## BaCaSn2O6 [P4/mmm]
DFT (PBEsol) results
cell volume per atom: 13.5 Å³/atom

## Mg2AsI [R3m], ε_[11-20] = +3%, uniaxial
DFT (PBEsol) results
cell volume per atom: 31.4 Å³/atom

## Al2AsSb [P4/mmm], under 4 GPa
TPSS results
cell volume per atom: 20.1 Å³/atom

## Cu3In3N2Bi2 [P4mm]
PET-OMat-S (machine-learned potential) results
cell volume per atom: 19.8 Å³/atom

## AgCrHfS4 [P2/m], ε_[100] = -0.8%, uniaxial
PET-OMat-S (machine-learned potential) results
cell volume per atom: 20.5 Å³/atom

## AlSb (aluminium antimonide) [Cmcm]
PET-MAD-S 1.6 (machine-learned potential) results
cell volume per atom: 23.2 Å³/atom
experiment: AlSb (F-43m): volume 28.86 Å³/atom (diffraction)

## HfSnTe4 [I-4]
DFT (PBE) results
cell volume per atom: 40.9 Å³/atom

## monoclinic Li2MnO3
DFT-LDA results
cell volume per atom: 7.8 Å³/atom
experiment: volume 8.32 Å³/atom (diffraction)

## AlN (aluminium nitride) [P6_3/mmc]
DFT-LDA results
cell volume per atom: 14.8 Å³/atom
experiment: AlN (P63mc): volume 10.43 Å³/atom (diffraction)

## Hg2Zn2S3Se [P3m1]
DFT-LDA results
cell volume per atom: 22.6 Å³/atom

## Ag2CuSn [P3m1], under 5 GPa
r2SCAN meta-GGA results
cell volume per atom: 17.2 Å³/atom

## Al2SeS [R3m]
PET-OMAD-S+D3(BJ) (machine-learned potential) results
cell volume per atom: 21.8 Å³/atom

## Mn2HfTiO6 [R3], (0001) biaxial strain, ε = -0.5%
DFT-LDA results
cell volume per atom: 10.5 Å³/atom

## BaPbRu2O6 [P4_2/mcm]
DFT (PBE) results
cell volume per atom: 13.0 Å³/atom

## Sr3Ru2SnO9 [Cmmm], -1.5% biaxial strain in the (001) plane
MACE-MPA-0 (machine-learned potential) results
cell volume per atom: 12.9 Å³/atom

## Mo (molybdenum) [Im-3m], (001) biaxial strain, ε = -0.75%
DFT (PBE) results
cell volume per atom: 15.6 Å³/atom
experiment: unstrained Mo (Im-3m): volume 15.59 Å³/atom (diffraction)

## rock-salt SrS [Fm-3m], +1% uniaxial strain along [001]
LAK results
cell volume per atom: 28.2 Å³/atom
experiment: unstrained SrS (Fm-3m): volume 27.27 Å³/atom (diffraction)

## CsInOS [Pmm2]
DFT (PBE) results
cell volume per atom: 27.9 Å³/atom

## YAl2Si2 [P-3m1]
DFT (PBEsol) results
cell volume per atom: 19.6 Å³/atom
experiment: volume 20.06 Å³/atom (diffraction)

## Na2HgSn [F-43m]
r2SCAN meta-GGA results
cell volume per atom: 23.8 Å³/atom

## AlCu [Pm-3m], started as CsCl type
DFT (PBE) results
cell volume per atom: 13.5 Å³/atom
experiment: AlCu (C2/m): volume 14.03 Å³/atom (diffraction)

## SrCo5In [R-3m]
DFT (PBE) results
cell volume per atom: 15.7 Å³/atom

## SiPb [I-4m2]
DFT (PBEsol) results
cell volume per atom: 23.4 Å³/atom

## Nb2WMoO8 [C2/m], (100) biaxial strain, ε = +0.8%
DFT (PBE) results
cell volume per atom: 11.7 Å³/atom

## Si2N2O (disilicon dinitride oxide) [Cmc2_1], (010) biaxial strain, ε = +3.6%
PBE+D4 results
cell volume per atom: 12.5 Å³/atom
experiment: unstrained Si2N2O (Cmc21): volume 11.70 Å³/atom (diffraction)

## TaVS5 [I4mm]
DFT (PBEsol) results
cell volume per atom: 30.9 Å³/atom

## δ-MoN [P63mc], -1% uniaxial strain along [0001]
PET-OMat-S (machine-learned potential) results
cell volume per atom: 10.1 Å³/atom
experiment: unstrained MoN (P63mc): volume 10.01 Å³/atom (diffraction)

## GdGa3O6 [Cm], (001) biaxial strain, ε = +1.2%
MACE-MPA-0+D3(BJ) (machine-learned potential) results
cell volume per atom: 12.5 Å³/atom

## Sc2TiBiO6 [R3]
MACE-MPA-0 (machine-learned potential) results
cell volume per atom: 12.7 Å³/atom

## MnSeTe [P21/c]
PET-OMat-S (machine-learned potential) results
cell volume per atom: 19.0 Å³/atom

## 2H-tungsten(IV) selenide, (0001) biaxial strain, ε = -2%
PBE+D3(BJ) results
cell volume per atom: 19.2 Å³/atom
experiment: unstrained WSe2 (P63/mmc): volume 20.15 Å³/atom (diffraction)

## Zr4Ru2N [Fd-3m], under 16 GPa
DFT (PBEsol) results
cell volume per atom: 15.3 Å³/atom